Simulation summary

Q: What does r2SCAN give for RuPdGe2 in Pmn2_1 ((100) biaxial strain, ε = -0.75%)?
A: The cell length a is 3.261 Å, the b is 5.710 Å, the c is 6.527 Å, the density is 9.641 g/cm3, the ⟨dNN⟩ is 2.468 Å and the shortest Pd–neighbor distance in the first coordination shell is 2.448 Å.

Task: estimate the PBE result for ordered Sn0.5Si0.5S2 in P3m1.
Answer: effective mass of electrons 0.46 mₑ

Task: estimate the PBE result for InGaAlN3 in P3m1 (-2.25% biaxial strain in the (0001) plane, other dimensions held).
Answer: strain energy Es 16.18 meV atom⁻¹ and mean in-plane stress σ∥ (positive = tensile) -9.274 GPa

Q: What does MEAM (force field) give for 15R-SiC ((0001) biaxial strain, ε = +1%)?
A: The volume is 10.5 A^3/atom.
When unstrained SiC (P3m1) is measured, the volume is 10.34 Å³/atom (diffraction).

Q: What does PBEsol give for InGaAlSb3 in Imm2?
A: The cell length a is 4.430 Å, the b is 4.437 Å, the c is 18.78 Å, the density is 5.190 g/cm3, the ⟨dNN⟩ is 2.692 Å and the shortest Al–neighbor distance in the first coordination shell is 2.675 Å.

Task: estimate the PW91 result for ordered VSn0.5Si0.5H in Pmm2.
Answer: density of states N(E) averaged over approximately EF ± 0.2 eV 0.469 states/eV per atom

Task: estimate the revPBE result for LuInSn in Imma.
Answer: formation energy -0.14 eV atom⁻¹

Task: estimate the r²SCAN+rVV10 result for SnPbO2 in Pmn2_1.
Answer: computed minimum direct band gap 1.929 eV

Task: estimate the PET-OMat-S (machine-learned potential) result for InFeO3 in Pm-3m.
Answer: G_VRH 45.51 GPa, aggregate Young's modulus Y (VRH) 122.7 GPa, elastic constant C11 187.8 GPa, elastic constant C12 108.0 GPa, elastic constant C44 49.67 GPa and ν_VRH 0.348

Task: estimate the r2SCAN result for cubic perovskite BaTiO3.
Answer: total energy with respect to the P4mm structure 6.76 meV atom⁻¹

Q: What does PBE give for PtPd5Ge2Si in Pm (+2% [100] uniaxial strain)?
A: The density of states N(E) averaged over approximately EF ± 0.2 eV is 0.223 states/eV per atom, the strain energy Es is 1.218 meV atom⁻¹ and the uniaxial tensile stress (negative in compression) is 1.313 GPa.

Q: What does PBEsol give for CuSnO2 in I4mm?
A: The cell length a is 3.811 Å, the c is 8.461 Å, the density is 5.790 g/cm3 and the ⟨dNN⟩ is 2.040 Å.